Calculations on Sc2TiBiO6 (R3, rhombohedral) with MACE-MPA-0 (machine-learned potential) yield a G_H of 49.38 GPa, an isotropic Young's modulus in the Voigt–Reuss–Hill (VRH) scheme of 132.2 GPa, an elastic tensor component C11 of 225.7 GPa, an elastic tensor component C12 of 124.3 GPa, an elastic tensor component C13 of 91.30 GPa and an elastic tensor component C33 of 181.4 GPa.
Calculations on Ag3AuI4 (P3m1, trigonal) with PET-OMAD-S+D3(BJ) (machine-learned potential) yield a G_H of 8.39 GPa, an isotropic Young's modulus in the Voigt–Reuss–Hill (VRH) scheme of 23.05 GPa, an elastic tensor component C11 of 42.21 GPa, an elastic tensor component C12 of 33.89 GPa, an elastic tensor component C13 of 18.19 GPa and an elastic tensor component C33 of 49.63 GPa.
With SevenNet-l3i5 (machine-learned potential), we obtain for ScVCu2 (P4/mmm, tetragonal) a G_H of 40.80 GPa, an isotropic Young's modulus in the Voigt–Reuss–Hill (VRH) scheme of 110.5 GPa, an elastic tensor component C11 of 150.3 GPa, an elastic tensor component C12 of 119.2 GPa, an elastic tensor component C13 of 108.8 GPa and an elastic tensor component C33 of 155.5 GPa.
With PBE, we obtain for In3As2Sb (P3m1) (remark: doubtful) a G_H of 20.34 GPa, an isotropic Young's modulus in the Voigt–Reuss–Hill (VRH) scheme of 52.83 GPa, an elastic tensor component C11 of 72.63 GPa, an elastic tensor component C12 of 33.80 GPa, an elastic tensor component C13 of 23.77 GPa and an elastic tensor component C33 of 85.10 GPa.
With GFN1-xTB (tight binding), we obtain for zinc-blende Si0.5Ge0.5 a G_H of 39.21 GPa, an isotropic Young's modulus in the Voigt–Reuss–Hill (VRH) scheme of 100.4 GPa and a relative energy vs. the P3m1 polymorph of -17.36 meV atom⁻¹.
Calculations on Ta2HfN3 (P-6, hexagonal) with MACE-MPA-0 (machine-learned potential) yield a G_H of 93.19 GPa, an isotropic Young's modulus in the Voigt–Reuss–Hill (VRH) scheme of 249.7 GPa, an elastic tensor component C11 of 375.2 GPa, an elastic tensor component C12 of 236.4 GPa, an elastic tensor component C13 of 161.9 GPa and an elastic tensor component C33 of 467.1 GPa.
Calculations on WO3 (P4/nmm) with PET-MAD-S 1.6 (machine-learned potential) yield a G_H of 85.62 GPa, an isotropic Young's modulus in the Voigt–Reuss–Hill (VRH) scheme of 215.0 GPa and a relative energy vs. the Pm-3m polymorph of -33.79 meV atom⁻¹.
Calculations on KRbPb2O3 (R-3m) with MACE-MPA-0 (machine-learned potential) yield a G_H of 12.01 GPa, an isotropic Young's modulus in the Voigt–Reuss–Hill (VRH) scheme of 29.07 GPa, an elastic tensor component C11 of 52.75 GPa, an elastic tensor component C12 of 15.80 GPa, an elastic tensor component C13 of -0.23 GPa and an elastic tensor component C33 of 27.68 GPa.
With PET-OMat-S (machine-learned potential), we obtain for Co2NCl (P3m1) a G_H of 29.24 GPa, an isotropic Young's modulus in the Voigt–Reuss–Hill (VRH) scheme of 78.71 GPa, an elastic tensor component C11 of 124.6 GPa, an elastic tensor component C12 of 84.34 GPa, an elastic tensor component C13 of 49.59 GPa and an elastic tensor component C33 of 150.6 GPa.
With PET-OMat-S (machine-learned potential), we obtain for Mg2SnS3 (P-3m1) a G_H of 39.50 GPa, an isotropic Young's modulus in the Voigt–Reuss–Hill (VRH) scheme of 98.32 GPa, an elastic tensor component C11 of 110.9 GPa, an elastic tensor component C12 of 37.90 GPa, an elastic tensor component C13 of 40.08 GPa and an elastic tensor component C33 of 120.6 GPa.
Calculations on Pt6ZnSn (P4/mmm, tetragonal) with PET-OMat-S (machine-learned potential) yield a G_H of 52.53 GPa, an isotropic Young's modulus in the Voigt–Reuss–Hill (VRH) scheme of 144.8 GPa, an elastic tensor component C11 of 281.3 GPa, an elastic tensor component C12 of 139.8 GPa, an elastic tensor component C13 of 176.4 GPa and an elastic tensor component C33 of 239.7 GPa.
With LAK, we obtain for rock-salt InN a G_H of 102.6 GPa, an isotropic Young's modulus in the Voigt–Reuss–Hill (VRH) scheme of 256.6 GPa, an elastic tensor component C11 of 270.6 GPa, an elastic tensor component C12 of 121.8 GPa and an elastic tensor component C44 of 127.2 GPa.
Calculations on Hg3S2Se (C2) with PBE+D3(BJ) (remark: doubtful) yield a G_H of 13.77 GPa, an isotropic Young's modulus in the Voigt–Reuss–Hill (VRH) scheme of 34.48 GPa, a Poisson's ratio (Voigt–Reuss–Hill average) of 0.252, a longitudinal acoustic velocity (polycrystalline average) of 2.227 km/s, a transverse sound velocity v_t of the polycrystalline aggregate of 1.283 km/s and a Debye temperature from elastic wave velocities of 145.8 K.
With SevenNet-0 (machine-learned potential), we obtain for SnC3O8 (C2, monoclinic) a G_H of 54.77 GPa and an isotropic Young's modulus in the Voigt–Reuss–Hill (VRH) scheme of 135.8 GPa.
Calculations on LiPdIn2 (Fm-3m) with PET-MAD-S 1.6 (machine-learned potential) yield a G_H of 30.12 GPa, an isotropic Young's modulus in the Voigt–Reuss–Hill (VRH) scheme of 79.23 GPa, an elastic tensor component C11 of 85.12 GPa, an elastic tensor component C12 of 64.74 GPa, an elastic tensor component C44 of 59.79 GPa and a Poisson's ratio (Voigt–Reuss–Hill average) of 0.315.
Calculations on FeTeSe (Pmn21, orthorhombic) with PBEsol yield a G_H of 88.96 GPa, an isotropic Young's modulus in the Voigt–Reuss–Hill (VRH) scheme of 214.7 GPa, a Poisson's ratio (Voigt–Reuss–Hill average) of 0.207, a longitudinal acoustic velocity (polycrystalline average) of 5.477 km/s and a transverse sound velocity v_t of the polycrystalline aggregate of 3.331 km/s.
With r2SCAN, we obtain for BaCu2Se2 (I4/mmm, tetragonal) a G_H of 21.05 GPa, an isotropic Young's modulus in the Voigt–Reuss–Hill (VRH) scheme of 56.70 GPa, an elastic tensor component C11 of 117.8 GPa, an elastic tensor component C12 of 22.00 GPa and an elastic tensor component C13 of 43.74 GPa.
With r2SCAN+rVV10, we obtain for WSe2 (P63/mmc, hexagonal) (on the lattice of WS2) a G_H of 72.14 GPa, an isotropic Young's modulus in the Voigt–Reuss–Hill (VRH) scheme of 178.1 GPa, an elastic tensor component C11 of 293.6 GPa, an elastic tensor component C12 of 66.53 GPa and an elastic tensor component C13 of 46.16 GPa. Measurements on WSe2 (P63/mmc) find a Young's modulus of 258.6 GPa (monolayer).
Calculations on SrB6 (Pm-3m, cubic) (on the lattice of LaB6) with r2SCAN yield a G_H of 126.3 GPa, an isotropic Young's modulus in the Voigt–Reuss–Hill (VRH) scheme of 303.5 GPa, an elastic tensor component C11 of 465.6 GPa, an elastic tensor component C12 of 21.06 GPa, an elastic tensor component C44 of 84.92 GPa and a Poisson's ratio (Voigt–Reuss–Hill average) of 0.201.
With MACE-MPA-0 (machine-learned potential), we obtain for Mg6ZnS7 (R-3m) a G_H of 43.51 GPa, an isotropic Young's modulus in the Voigt–Reuss–Hill (VRH) scheme of 108.6 GPa, an elastic tensor component C11 of 133.8 GPa, an elastic tensor component C12 of 44.93 GPa, an elastic tensor component C13 of 37.10 GPa and an elastic tensor component C33 of 140.7 GPa.
With PET-OMAD-S+D3(BJ) (machine-learned potential), we obtain for tetragonal ZrO2 a G_H of 91.53 GPa, an isotropic Young's modulus in the Voigt–Reuss–Hill (VRH) scheme of 236.9 GPa, an elastic tensor component C11 of 376.4 GPa, an elastic tensor component C12 of 212.6 GPa, an elastic tensor component C13 of 67.28 GPa and an elastic tensor component C33 of 322.0 GPa. When ZrO2 (P42/nmc) is measured, the Young's modulus is 210 GPa (tetragonal, ceramic, Y2O3-stabilised (Y-TZP)). When ZrO2 (monoclinic, P21/c) is measured, the shear modulus is 97 GPa (polycrystal, extrapolated to zero porosity).
With GFN1-xTB (tight binding), we obtain for Pb3HgSe4 (R-3m, rhombohedral) (remark: doubtful: the cell is unstable against strain in DFT) a G_H of 40.54 GPa, an isotropic Young's modulus in the Voigt–Reuss–Hill (VRH) scheme of 105.4 GPa, an elastic tensor component C11 of 134.6 GPa, an elastic tensor component C12 of 49.66 GPa, an elastic tensor component C13 of 74.91 GPa and an elastic tensor component C33 of 121.8 GPa.
Calculations on InAlPAs (Pmm2, orthorhombic) with PBE yield a G_H of 34.73 GPa and an isotropic Young's modulus in the Voigt–Reuss–Hill (VRH) scheme of 88.17 GPa.
With MACE-MPA-0 (machine-learned potential), we obtain for Sn2GeSiO8 (I-4) a G_H of 48.82 GPa, an isotropic Young's modulus in the Voigt–Reuss–Hill (VRH) scheme of 135.0 GPa, an elastic tensor component C11 of 358.8 GPa, an elastic tensor component C12 of 202.7 GPa, an elastic tensor component C13 of 131.9 GPa and an elastic tensor component C33 of 196.8 GPa.
Calculations on AlP (P63mc, hexagonal) (on the lattice of AlAs) with MACE-MPA-0 (machine-learned potential) yield a G_H of 42.48 GPa, an isotropic Young's modulus in the Voigt–Reuss–Hill (VRH) scheme of 102.9 GPa, an elastic tensor component C11 of 118.6 GPa, an elastic tensor component C12 of 32.91 GPa, an elastic tensor component C13 of 24.96 GPa and an elastic tensor component C33 of 132.5 GPa.
With MACE-MPA-0 (machine-learned potential), we obtain for Ba2ZrSnO6 (P4/mmm, tetragonal) a G_H of 82.24 GPa, an isotropic Young's modulus in the Voigt–Reuss–Hill (VRH) scheme of 206.5 GPa, a Poisson's ratio (Voigt–Reuss–Hill average) of 0.255, a longitudinal acoustic velocity (polycrystalline average) of 6.250 km/s, a transverse sound velocity v_t of the polycrystalline aggregate of 3.583 km/s and a Debye temperature from elastic wave velocities of 480.0 K.
With PBEsol+SOC, we obtain for KMgBi (P4/nmm, tetragonal) a G_H of 12.69 GPa, an isotropic Young's modulus in the Voigt–Reuss–Hill (VRH) scheme of 31.52 GPa, an elastic tensor component C11 of 46.67 GPa, an elastic tensor component C12 of 7.69 GPa, an elastic tensor component C13 of 11.72 GPa and an elastic tensor component C33 of 29.90 GPa.
Calculations on HgZnSeTe (R3m, rhombohedral) with PBE+D3(BJ) (remark: doubtful) yield a G_H of 12.77 GPa, an isotropic Young's modulus in the Voigt–Reuss–Hill (VRH) scheme of 35.10 GPa, an elastic tensor component C11 of 62.93 GPa, an elastic tensor component C12 of 37.43 GPa, an elastic tensor component C13 of 34.25 GPa and an elastic tensor component C33 of 82.89 GPa.
With PET-OMat-S (machine-learned potential), we obtain for Ti2PtNiSi4 (Pm, monoclinic) a G_H of 49.13 GPa, an isotropic Young's modulus in the Voigt–Reuss–Hill (VRH) scheme of 131.5 GPa, a Poisson's ratio (Voigt–Reuss–Hill average) of 0.339, a longitudinal acoustic velocity (polycrystalline average) of 5.527 km/s, a transverse sound velocity v_t of the polycrystalline aggregate of 2.731 km/s and a Debye temperature from elastic wave velocities of 373.8 K.
With PET-OMat-S (machine-learned potential), we obtain for In2GaAsSb2 (P3m1, trigonal) a G_H of 21.28 GPa, an isotropic Young's modulus in the Voigt–Reuss–Hill (VRH) scheme of 54.41 GPa, an elastic tensor component C11 of 72.78 GPa, an elastic tensor component C12 of 27.28 GPa, an elastic tensor component C13 of 22.02 GPa and an elastic tensor component C33 of 80.12 GPa.
Calculations on TiWCo4 (F-43m) with EAM (force field) yield a G_H of 75.81 GPa, an isotropic Young's modulus in the Voigt–Reuss–Hill (VRH) scheme of 201.2 GPa, an elastic tensor component C11 of 273.3 GPa, an elastic tensor component C12 of 154.1 GPa and an elastic tensor component C44 of 89.05 GPa.
Calculations on fcc Co with MEAM (force field) yield a G_H of 88.34 GPa, an isotropic Young's modulus in the Voigt–Reuss–Hill (VRH) scheme of 230.2 GPa, an elastic tensor component C11 of 279.3 GPa, an elastic tensor component C12 of 152.3 GPa and an elastic tensor component C44 of 110.2 GPa. In the lab, it shows a Young's modulus of 199.7 GPa (β (fcc), 298 K), a C11 of 225 GPa (298 K), a C12 of 160 GPa (298 K) and a C44 of 92 GPa (298 K). In the lab, Co (P63/mmc) shows a shear modulus of 75 GPa.